Crystal; Symmetry; System; lab value; Theory; Remark; Result
Ta2Pd intermetallic; Fmmm; -; -; r2SCAN+rVV10; -; "ρ 15.63 g/cm3; decomposition energy (negative if stable) 34 meV/atom; cohesive energy (E_coh) 7.22 eV atom⁻¹; D(EF) 0.73 per eV per atom"
Pd7B3 (palladium boride); P6_3mc; (21-30) face; -; r²SCAN; -; surface formation energy 1.64 J m⁻²
MnGaAl intermetallic; Amm2; -; -; r²SCAN; -; average volume per atom 16.3 Å3/atom
BaMg11Al intermetallic; C2/m; -; -; r²SCAN; -; net spin moment 0.00 μB per atom
(02-1)-oriented Li4Mn3OF11 surface; P1; -; -; r2SCAN+U; may be polar; surface formation energy 0.44 J m⁻²
CeRhGa3 intermetallic; Cmcm; -; -; r²SCAN; -; E_form -0.79 eV atom⁻¹
Zr3Ga2 intermetallic; P4/mbm; (211) face; -; r²SCAN; -; H adsorption energy (r2SCAN) -1.25 eV
FeGaAl intermetallic; Pmmm; (111) face; -; r²SCAN; -; surface formation energy 1.57 J m⁻²
CaZnOS; P6_3mc; -; -; r2SCAN+rVV10; -; bulk elastic modulus 82 GPa
NdAu2Ge2 (neodymium gold germanide); I4/mmm; (112) face; -; r²SCAN; -; surface formation energy 0.87 J m⁻²
Ti6ZnSb (titanium zinc antimonide); Pm-3; (321) face; -; GGA-PBEsol; -; surface formation energy 2.00 J m⁻²
Ti2NiAl3; P63/mmc; (10-10) surface; -; r²SCAN; -; surface formation energy 1.81 J m⁻²
VSe5 (vanadium selenide); P-1; -; -; r2SCAN+rVV10; -; average volume per atom 23.9 Å3/atom
La4Pd3Sn intermetallic; Pmm2; -; -; r²SCAN; -; E_form -0.83 eV atom⁻¹
Ga8TaNb7O32 (gallium tantalum niobium oxide); Cm; (20-1) face; -; r²SCAN; -; surface formation energy 0.75 J m⁻²
AgIn3P2Te2; P-4m2; interstitial F; -; r2SCAN+rVV10; may include the filling of a band; E_bind (single F interstitial) 3.15 eV
HfVIr intermetallic; Imma; (211) face; -; r²SCAN; -; surface formation energy 2.74 J m⁻²
rhombohedral Al4C3; R-3m; -; -; the study of doping limits (r2SCAN, against HSE06's band edges); -; "EC − EF at the n-type doping limit -0.16 eV; p-type Fermi-level pinning energy above the valence-band maximum 0.10 eV; higher of the two doping limits, each measured into the gap from its band edge 0.10 eV"
Ga2GeTe; I-42d; -; -; r2SCAN, without spin-orbit coupling, at 300 K; -; "electron DOS mass 0.05 m₀; hole density-of-states effective mass 0.86 m₀"
garnet-type Co3Al2Si3O12; -; -; volume 9.40 Å³/atom (diffraction); r2SCAN+U; -; average volume per atom 9.4 Å3/atom
Nb3Mo7 intermetallic; C2/m; (101) face; -; r2SCAN+rVV10; -; surface formation energy 3.22 J m⁻²
CrVSe3 (chromium vanadium selenide); R-3; -; -; r2SCAN+rVV10; -; average volume per atom 19.8 Å3/atom
La2Ni4SnSb3 (lanthanum nickel tin antimonide); P-4m2; (112) face; -; RPBE; -; RPBE ΔE_ads(*O) -0.621 eV
BiInTe; Pnma; -; -; an optimally tuned hybrid (PBE-based); -; "SR exact-exchange weight from optimal tuning 24.8 %; spread Ω of the Wannier function used in the optimal tuning 6.04 Å²"